First-principles data

Crystal & Symmetry & System & Functional & Result & measured \\
\hline
Si3CGe2 & Cm, #8 & - & PBEsol & cell length a 12.11 Å; b-axis lattice constant 3.595 Å; unit cell dimension c 10.35 Å; ∠(a, c) of the conventional cell 115.4 deg & - \\
TiSnO4 & Cmmm, #65 & - & PBE & cell length a 6.706 Å; b-axis lattice constant 6.731 Å; unit cell dimension c 3.098 Å; density 5.476 g cm⁻³; mean nearest-neighbour distance 2.001 Å; average distance from Ti to its 6 nearest neighbors 1.989 Å & - \\
Mg4ZnO5 & C2/m & - & r2SCAN & cell length a 9.875 Å; b-axis lattice constant 2.981 Å; unit cell dimension c 7.293 Å & - \\
6H-ZnS & P63mc, #186 & Li_Zn defect (site 2 of 3), 1 out of 18 & PBEsol & cell length a 3.788 Å; unit cell dimension c 18.59 Å; average bond length at the dopant site (4 nearest neighbors) 2.356 Å; change in cell volume per atom -0.106 % & - \\
NiCo2RuSi8 & P2/m, #10 & - & PBE & cell length a 6.701 Å; b-axis lattice constant 3.831 Å; unit cell dimension c 6.715 Å; density 5.147 g cm⁻³; mean nearest-neighbour distance 2.327 Å; ∠(a, c) of the conventional cell 109.9 deg & - \\
PtSrSi & P213, #198 & - & PBEsol & cell length a 6.480 Å; density 7.587 g cm⁻³; mean nearest-neighbour distance 2.613 Å; minimum atomic pair distance r_min 2.339 Å & a = 6.485 Å \\
AuNaF4 & I4/mcm, #140 & Sn_Au defect, 1 out of 4 & PBE & cell length a 5.699 Å; unit cell dimension c 11.05 Å; average bond length at the dopant site (4 nearest neighbors) 1.999 Å; change in cell volume per atom 0.561 % & - \\
CaCuO2 & P4/mmm & Ag substituting for Cu, 12.5% Ag & PBE & cell length a 3.917 Å; unit cell dimension c 3.196 Å; average bond length at the dopant site (4 nearest neighbors) 2.067 Å; change in cell volume per atom 2.001 % & - \\
Zn3Cd3S2Te4 & P3m1, #156 & - & PBEsol & cell length a 4.267 Å; unit cell dimension c 21.22 Å & - \\
GaLiTe2 & R3m, #160 & Sn_Ga defect, 1 out of 7 & PBEsol & cell length a 4.402 Å; unit cell dimension c 21.25 Å; average bond length at the dopant site (4 nearest neighbors) 2.931 Å; change in cell volume per atom 2.069 % & - \\
NiCoVSi3 & R3m, #160 & Ti_V defect, 1 out of 4 & PBEsol & cell length a 3.783 Å; unit cell dimension c 18.91 Å; average bond length at the dopant site (4 nearest neighbors) 2.359 Å; change in cell volume per atom 0.995 % & - \\
ZnCuH3 & Pm-3m, #221 & - & PBE & cell length a 3.525 Å; density 5.002 g cm⁻³; mean nearest-neighbour distance 1.909 Å; average distance from Cu to its 12 nearest neighbors 2.493 Å & - \\
Al2O3 & P3121 & - & PBEsol & cell length a 5.069 Å; unit cell dimension c 8.268 Å; density 2.761 g cm⁻³; mean nearest-neighbour distance 1.737 Å; minimum atomic pair distance r_min 1.701 Å & Al2O3 (hexagonal, R-3c): density = 3.99 g/cm³ (298 K) \\
NbWS2Se2 & P3m1, #156 & N_Se defect (next to 3 Nb), 1 out of 8 & PBE+D3(BJ) & cell length a 3.262 Å; unit cell dimension c 12.40 Å; average bond length at the dopant site (3 nearest neighbors) 2.014 Å; change in cell volume per atom -1.103 % & - \\
B2AsSb & R3m & - & PBE & cell length a 3.577 Å; unit cell dimension c 17.55 Å; density 5.591 g cm⁻³; mean nearest-neighbour distance 2.134 Å; minimum atomic pair distance r_min 2.072 Å & - \\
Sn2GeSi & P3m1, #156 & In_Ge defect (site 2 of 2), 1 out of 8 & PBEsol & cell length a 4.269 Å; unit cell dimension c 14.16 Å; average bond length at the dopant site (4 nearest neighbors) 2.692 Å; change in cell volume per atom 1.092 % & - \\